First-principles data

A15 V3Si, uniaxially strained by -2% along [110] | PET-MAD-S 1.6 (machine-learned potential) (remark: without LO-TO splitting) | highest phonon wavenumber at q = 0 (without LO–TO splitting): 375 1/cm
HfIrAuIn (F-43m, cubic) | rMS-RPBEl | mean density of states in a window of roughly ±0.2 eV centred on EF: 0.531 states/eV per atom | ⟨vF⟩: 5.553 10⁵ m/s
Ta2Nb2AsP3 (Pmm2, orthorhombic) | HSE06 | theoretical bandgap: 0.00 eV
AlAsSiSe (P3m1), +2% uniaxial strain along [11-20] | r2SCAN+D3(BJ) (remark: without LO-TO splitting) | highest phonon wavenumber at q = 0 (without LO–TO splitting): 500 1/cm
MgTiRuIr (F-43m), +2% biaxial strain in the (111) plane | HSE06 | mean density of states in a window of roughly ±0.2 eV centred on EF: 0.491 states/eV per atom | ⟨vF⟩: 6.047 10⁵ m/s | energy difference ΔE with respect to the unstrained lattice: 12.05 meV per atom | mean biaxial stress (tension positive): 6.532 GPa
Cs3RbN6Br2 (P4, tetragonal), at the lattice parameters of Cs3RbN6I2 | PBEsol (remark: without LO-TO splitting) | highest phonon wavenumber at q = 0 (without LO–TO splitting): 2084 1/cm
HgMg2SSe2 (P3m1) | LDA | heat of formation: -0.97 eV per atom
Ba2Ag (P-3m1, trigonal) | PET-OMAD-S (machine-learned potential) | heat of formation: -0.04 eV per atom
Zr4N (Cmmm) | HSE06 | lowest q = 0 optical phonon frequency ν_opt (minus sign if imaginary): 54.57 1/cm
Fe8Ga2AlZn (P-1) | PBEsol+DMFT | maximum long-time d-shell magnetic moment in the paramagnetic phase: 1.866 Bohr magnetons | maximum short-time (τ = 0) d-shell moment: 2.352 Bohr magnetons
Ag2HSeI (P21/m), on the lattice of K2HSeI | HISS (remark: doubtful: a control may not isolate what it is meant to, or may not be quite as described) | theoretical lowest direct band-gap energy E_dir: 2.735 eV
SrRu2GeAs (I4mm, tetragonal) | HSE06 | theoretical bandgap: 0.00 eV
InGa4PAs4 (R3m, rhombohedral) | GFN1-xTB (tight binding) | C44: 22.31 GPa | Poisson's ratio νH in the Hill approximation: 0.306 | Vickers hardness predicted by an empirical model: 4.070 GPa | aggregate compressional wave velocity VP: 4.383 km/s | polycrystalline transverse sound velocity: 2.317 km/s | elastic Debye temperature θD: 267.5 K
Rb2ZrCl6 (R-3, rhombohedral) | r2SCAN (remark: without LO-TO splitting) | highest phonon wavenumber at q = 0 (without LO–TO splitting): 328 1/cm
Sr2Ca2SbBiO (I4mm, tetragonal), uniaxially strained by +1% along [001] | PBEsol | lowest q = 0 optical phonon frequency ν_opt (minus sign if imaginary): 62.61 1/cm
kawazulite (Bi2Te2Se), uniaxially strained by -3% along [1-100] | r2SCAN+D3(BJ) | lowest q = 0 optical phonon frequency ν_opt (minus sign if imaginary): 36.85 1/cm
scheelite CaWO4, under biaxial strain of +1.5% in the (001) plane | r2SCAN | lowest q = 0 optical phonon frequency ν_opt (minus sign if imaginary): 90.54 1/cm | mean clamped-ion dielectric constant: 3.561 | n∞ (orientational average): 1.887 | birefringence (ne − no): 0.007 [expt.: unstrained CaWO4 (scheelite, I41/a): electronic permittivity = 3.65 (in the basal plane), size of the birefringence = 0.017 (single crystal, natural gem mineral); unstrained CaWO4 (tetragonal, I41/a): refractive index = 1.92 (anisotropic)]
2H delafossite AgAlO2, under biaxial strain of +1.5% in the (11-20) plane, other dimensions fixed | optB88-vdW | theoretical lowest direct band-gap energy E_dir: 2.340 eV
W2TiSiC4 (P3m1, trigonal), under biaxial strain of +2% in the (0001) plane, other dimensions fixed | BEEF-vdW | mean density of states in a window of roughly ±0.2 eV centred on EF: 0.511 states/eV per atom | energy difference ΔE with respect to the unstrained lattice: 12.88 meV per atom | mean biaxial stress (tension positive): 8.048 GPa
Ge5Sn (P-3m1, trigonal) | LDA | theoretical bandgap: 0.00 eV
AlB2-type ZrB2 | LDA | mean atomic volume: 9.9 Å3/atom [expt.: volume = 10.18 Å³/atom (diffraction)]
BeZn3Te4 (P-4m2, tetragonal), under biaxial strain of +1.2% in the (100) plane | DD-RSH-CAM+SOC | theoretical bandgap: 2.56 eV
CdSnZn2Te4 (I-4, tetragonal) | vdW-DF2 | mean atomic volume: 38.3 Å3/atom
CdB2TiO6 (R-3, rhombohedral) | SevenNet-0 (machine-learned potential) | C44: 35.29 GPa | Poisson's ratio νH in the Hill approximation: 0.318 | aggregate compressional wave velocity VP: 6.714 km/s | polycrystalline transverse sound velocity: 3.466 km/s | elastic Debye temperature θD: 528.2 K